First-principles data

With r2SCAN meta-GGA, we obtain for CsAgCl2 (P3121) a V/N of 36.5 Å3/atom. In experiments on CsAgCl2 (Cmcm), the volume is 29.84 Å³/atom (diffraction).
Calculations on Cl2O4 (P21) with rev-vdW-DF2 yield a V/N of 17.6 Å3/atom.
Calculations on rhombohedral YCrN2 (R-3m, rhombohedral) with r2SCAN meta-GGA yield a V/N of 11.5 Å3/atom.
With r2SCAN meta-GGA, we obtain for orthorhombic Sr2CaF6 (Immm, orthorhombic) a V/N of 15.2 Å3/atom.
With r2SCAN0, we obtain for orthorhombic RbLiCl2 (Cmcm, orthorhombic) a V/N of 26.6 Å3/atom.
Calculations on hexagonal FeNiSi (P63/mmc, hexagonal) with r2SCAN+rVV10 yield a V/N of 11.1 Å3/atom.
Calculations on triclinic NH2Se3Br2 (P-1, triclinic) with r2SCAN+D4 yield a V/N of 23.1 Å3/atom.
Calculations on monoclinic GaO (gallium monoxide) (C2/m, monoclinic) with r2SCAN meta-GGA yield a V/N of 12.5 Å3/atom.
With r2SCAN meta-GGA, we obtain for cubic Na4Al3Ti3O12Cl (P-43n, cubic) a V/N of 16.9 Å3/atom.
Calculations on MgVO3 (R3c) with r2SCAN meta-GGA yield a V/N of 9.8 Å3/atom. As measured, MgVO3 (Cmmm) has a volume of 13.88 Å³/atom (diffraction).
Calculations on monoclinic SbAsO4 (P21/m, monoclinic) with r2SCAN+D3 yield a V/N of 14.7 Å3/atom. Measurements on it find a volume of 14.65 Å³/atom (diffraction).
With DFT (PBE), we obtain for tetragonal BaCrFeAs2 (I-4m2, tetragonal) a V/N of 21.5 Å3/atom.